Calculated properties

We ran PBEsol on BiLiO$_{12}$V$_4$ (P$\bar{1}$, No. 2) (under 5 GPa pressure) and found that its atomic volume is 11.2 Å3/atom.
When As$_4$CsNi$_4$Y (C2/m, No. 12) is calculated with LDA, the atomic volume is 19.1 Å3/atom.
We ran r2SCAN on Mg$_2$S$_3$Sn (Immm, No. 71) and found that its atomic volume is 20.3 Å3/atom.
When NiPt (P-6m2) (+1.2% uniaxial strain along [0001]) is calculated with r2SCAN, the atomic volume is 13.4 Å3/atom.
We ran PBEsol on Re$_2$ScTaV$_2$ (Imm2, No. 44) and found that its atomic volume is 15.7 Å3/atom.
We ran MACE-MPA-0 (machine-learned potential) on O$_6$SrTi$_3$ (P4/mmm, No. 123) and found that its atomic volume is 11.9 Å3/atom.
When NbO$_4$Sc (P$\bar{4}$m2, No. 115) is calculated with PET-OMAD-S (machine-learned potential), the atomic volume is 10.4 Å3/atom.
Measurements on SrZrO3 (Pnma) find a volume of 13.79 Å³/atom (diffraction). When SrZrO3 (Cmcm) is calculated with rigid-ion Morse (force field), the atomic volume is 14.1 Å3/atom.
When CoFe$_2$ (I4/mmm, No. 139) is calculated with PBEsol (remark: not the ground state), the atomic volume is 10.4 Å3/atom.
When AgCu2Sb (P3m1) is calculated with PET-MAD-S 1.6 (machine-learned potential), the atomic volume is 17.1 Å3/atom.
Experiment gives Au6Cs4S5 (P31m) a volume of 32.04 Å³/atom (diffraction). When Au$_6$Cs$_4$S$_5$ (P31m, No. 157) is calculated with PW91, the atomic volume is 34.6 Å3/atom.
When Al$_2$Ga$_2$N$_3$P (Amm2, No. 38) (Ama2 atomic arrangement) is calculated with PBE, the atomic volume is 13.4 Å3/atom.